{"formula": "Zn6S5Se", "sg": "P3m1", "case": "As substituting for S (site 5 of 5), 1 in 20", "xc": "r2SCAN", "lattice parameter along the a axis [angstrom]": 3.837, "lattice parameter c [angstrom]": 19.01, "⟨d⟩ from the doped site to its 4 NNs [angstrom]": 2.404, "change in average atomic volume [%]": 0.539}
{"formula": "tetragonal strontium titanium trioxide", "xc": "PBEsol", "lattice parameter along the a axis [angstrom]": 5.496, "lattice parameter c [angstrom]": 7.816, "density [g/cm³]": 5.162, "average nearest-neighbor distance [angstrom]": 2.088, "mean bond length at the Sr site for 12-fold coordination [angstrom]": 2.755, "experiment": "a = 5.507, c = 7.796 Å (50 K); SrTiO3 (Pm-3m): density = 5.117 g/cm³ (single crystal)"}
{"formula": "TaMoS3Se", "sg": "P3m1", "case": "As substituting for S (site 2 of 3), 16.7% As", "xc": "r²SCAN+D3(BJ)", "lattice parameter along the a axis [angstrom]": 3.296, "lattice parameter c [angstrom]": 12.40, "⟨d⟩ from the doped site to its 3 NNs [angstrom]": 2.523, "change in average atomic volume [%]": 0.887}
{"formula": "FeSb3", "sg": "Im-3", "case": "Sn substituting for Sb, 1 in 24", "xc": "PBEsol", "lattice parameter along the a axis [angstrom]": 9.049, "⟨d⟩ from the doped site to its 2 NNs [angstrom]": 2.474, "change in average atomic volume [%]": 0.221}
{"formula": "Li2CuSn", "sg": "F-43m", "case": "Ni substituting for Cu, 12.5% Ni", "xc": "r2SCAN", "lattice parameter along the a axis [angstrom]": 6.236, "⟨d⟩ from the doped site to its 8 NNs [angstrom]": 2.666, "change in average atomic volume [%]": -0.719}
{"formula": "IrRu3", "sg": "P-3m1", "xc": "r2SCAN", "lattice parameter along the a axis [angstrom]": 2.715, "lattice parameter c [angstrom]": 17.22}
{"formula": "FeTi2Hf", "sg": "P4/mmm", "xc": "LDA", "lattice parameter along the a axis [angstrom]": 2.956, "lattice parameter c [angstrom]": 6.865, "density [g/cm³]": 9.140, "average nearest-neighbor distance [angstrom]": 2.618, "minimum interatomic distance [angstrom]": 2.522}
{"formula": "InBAs2", "sg": "P-4m2", "xc": "PBE", "lattice parameter along the a axis [angstrom]": 3.783, "lattice parameter c [angstrom]": 5.832, "density [g/cm³]": 5.480, "average nearest-neighbor distance [angstrom]": 2.301, "mean bond length at the As site for 2-fold coordination [angstrom]": 2.200}
{"formula": "AgIrLa2Sb2", "sg": "R3m", "xc": "PBE", "lattice parameter along the a axis [angstrom]": 4.748, "lattice parameter c [angstrom]": 25.79}
{"formula": "TlLi3Te3", "sg": "Pm-3m", "case": "Mg_Tl defect, 1/8 substitution", "xc": "PBE", "lattice parameter along the a axis [angstrom]": 6.004, "⟨d⟩ from the doped site to its 6 NNs [angstrom]": 2.940, "change in average atomic volume [%]": -0.982}
{"formula": "VZrH4", "sg": "R-3m", "xc": "PBE", "lattice parameter along the a axis [angstrom]": 3.199, "lattice parameter c [angstrom]": 15.97, "density [g/cm³]": 5.146, "average nearest-neighbor distance [angstrom]": 1.892, "mean bond length at the Zr site for 8-fold coordination [angstrom]": 2.049}
{"formula": "delta-tungsten monocarbide", "case": "ε_biaxial = -3%, strain plane (0001)", "xc": "PBE", "lattice parameter along the a axis [angstrom]": 2.836, "lattice parameter c [angstrom]": 2.878, "experiment": "unstrained WC (WC type, P-6m2): a = 2.906, c = 2.837 Å"}
{"formula": "costibite CoSbS", "sg": "Pmn21", "xc": "PBEsol", "lattice parameter along the a axis [angstrom]": 3.580, "lattice constant b [angstrom]": 4.788, "lattice parameter c [angstrom]": 5.755, "experiment": "a = 3.608, b = 4.873, c = 5.852 Å (diffraction, on the paper's own axes)"}
{"formula": "Ga2InScN4", "sg": "Pm", "case": "S_N defect (site 4 of 4), 1/16 substitution", "xc": "PBEsol", "lattice parameter along the a axis [angstrom]": 5.394, "lattice constant b [angstrom]": 3.389, "lattice parameter c [angstrom]": 5.929, "⟨d⟩ from the doped site to its 4 NNs [angstrom]": 2.436, "change in average atomic volume [%]": 4.201}
{"formula": "zirconium titanate", "sg": "C2/m", "xc": "PBEsol", "lattice parameter along the a axis [angstrom]": 10.85, "lattice constant b [angstrom]": 3.885, "lattice parameter c [angstrom]": 7.768, "density [g/cm³]": 4.416, "average nearest-neighbor distance [angstrom]": 1.962, "lattice parameter β (conventional cell) [degrees]": 111.1, "experiment": "ZrTiO4 (orthorhombic, Pbcn): density = 5.15 g/cm³ (theoretical density from unit cell)"}
{"formula": "Ru2NbTa", "sg": "P4/mmm", "xc": "PBE", "lattice parameter along the a axis [angstrom]": 3.060, "lattice parameter c [angstrom]": 6.863, "density [g/cm³]": 12.30, "average nearest-neighbor distance [angstrom]": 2.725, "minimum interatomic distance [angstrom]": 2.687}